Nb3Ru in P4/mmm was studied in WC, where its atomic volume equals 16.4 Å3/atom.
Within r2SCAN meta-GGA, TiGeSi in C2/c is found to have an atomic volume of 14.9 Å3/atom.
Within DFT (PBEsol), cristobalite-like germanium diselenide in I-42d is found to have an atomic volume of 26.6 Å3/atom.
Within HISS, KGaGeSeS3 in P1 is found to have an atomic volume of 26.8 Å3/atom.
Within HSE06 hybrid DFT, Co2Si in Fm-3m (-2% biaxial strain in the (001) plane) (remark: doubtful) is found to have an atomic volume of 13.0 Å3/atom. Measurements on unstrained Co2Si (Pnma) find a volume of 10.89 Å³/atom (diffraction).
Ca6Te2Se3 in C2/m was studied in MACE-MPA-0 (machine-learned potential), where its atomic volume equals 30.6 Å3/atom.
Within GFN1-xTB (tight binding), B4N2AsP in Pm (at 1.5 GPa) is found to have an atomic volume of 9.1 Å3/atom.
TiIrCoIn in F-43m was studied in OFR2, where its atomic volume equals 14.8 Å3/atom.